DFT results

rhombohedral Ni$_{3}$Cu$_{7}$ [R$\bar{3}$m]
functional: r2SCAN+rVV10
formation energy from the elements: 0.01 eV atom⁻¹

tetragonal Ba$_{2}$V$_{5}$O$_{9}$ [P4/mmm]
functional: r²SCAN
formation energy from the elements: -2.72 eV atom⁻¹

CrSn(PO4)2 [P21/m]
functional: r2SCAN+U
formation energy from the elements: -2.26 eV atom⁻¹

orthorhombic TmNiGa$_{4}$ [Cmcm]
functional: r²SCAN
formation energy from the elements: -0.55 eV atom⁻¹

monoclinic LiLa$_{2}$RuO$_{6}$ [P2$_{1}$/c]
functional: r²SCAN
formation energy from the elements: -2.71 eV atom⁻¹

Sc3As2 [Pnma]
functional: r²SCAN
formation energy from the elements: -1.31 eV atom⁻¹

tetragonal Th$_{2}$Hg [I4/mcm]
functional: r²SCAN
formation energy from the elements: -0.20 eV atom⁻¹

Ba24Sr11CuO36 [Pm]
functional: r2SCAN0
formation energy from the elements: -2.73 eV atom⁻¹

monoclinic La$_{2}$ZrO$_{5}$ [C2/c]
functional: r²SCAN
formation energy from the elements: -3.73 eV atom⁻¹

monoclinic Ti$_{2}$SnO$_{5}$ [P2$_{1}$/m]
functional: r²SCAN
formation energy from the elements: -2.74 eV atom⁻¹

RbLuO2 [R-3m]
functional: r²SCAN
formation energy from the elements: -2.95 eV atom⁻¹

Ti5Si3 [I4/mcm]
functional: GGA-PBEsol
formation energy from the elements: -0.81 eV atom⁻¹
experiment: Ti5Si3 (P63/mcm): formation enthalpy -138 kcal/mol (298 K)

DyCo2Ge2 [I4/mmm]
functional: r²SCAN
formation energy from the elements: -0.56 eV atom⁻¹

trigonal MgZn$_{2}$P$_{2}$ [P$\bar{3}$m1]
functional: r2SCAN+rVV10
formation energy from the elements: -0.48 eV atom⁻¹

Td-molybdenum ditelluride, spin-unpolarized
functional: r²SCAN
formation energy from the elements: -0.29 eV atom⁻¹
experiment: MoTe2 (P21/m): formation enthalpy -84 kJ/mol (powder, 298.15 K, quoted from O'Hare and Hope)

Zr3CuGa3 [Cmcm]
functional: r²SCAN
formation energy from the elements: -0.57 eV atom⁻¹

tetragonal Ca$_{2}$LaAgF$_{8}$ [I4/mmm]
functional: PBE0
formation energy from the elements: -3.67 eV atom⁻¹

LiTl3Mo2O8 [P63mc]
functional: HSE
formation energy from the elements: -1.69 eV atom⁻¹

tetragonal molybdenum borosilicide [I4/mcm]
functional: r²SCAN
formation energy from the elements: -0.42 eV atom⁻¹

Mg2ZnO3 [Cmc21]
functional: HSEsol
formation energy from the elements: -2.38 eV atom⁻¹

Ba7Cu24ScO32 [Cm]
functional: r2SCAN+U
formation energy from the elements: -1.35 eV atom⁻¹

monoclinic Sb$_{4}$As$_{3}$Te [Pm]
functional: r2SCAN+rVV10
formation energy from the elements: 0.04 eV atom⁻¹

trigonal Y$_{3}$Zn$_{2}$Al [P$\bar{3}$m1]
functional: r2SCAN+rVV10
formation energy from the elements: -0.41 eV atom⁻¹

Ta6S [P-1]
functional: r²SCAN
formation energy from the elements: -0.32 eV atom⁻¹